Calculated properties

GLLB-SC run on ordered Mo₀.₅W₀.₅O₃ (space group P4mm), uniaxial ε_[110] = -3.6%, ε⊥ = 0 (remark: doubtful: the cells may differ in a second way, such as a distortion that only some of them made, so their differences needn't come from the stated change) finished: hole mass (harmonic mean over directions) = 2.328 m_e
DFT (LDA) run on BP (space group R3m) finished: volume = 15.4 Å³ per atom [measured: BP (F-43m): volume = 11.77 Å³/atom (diffraction)]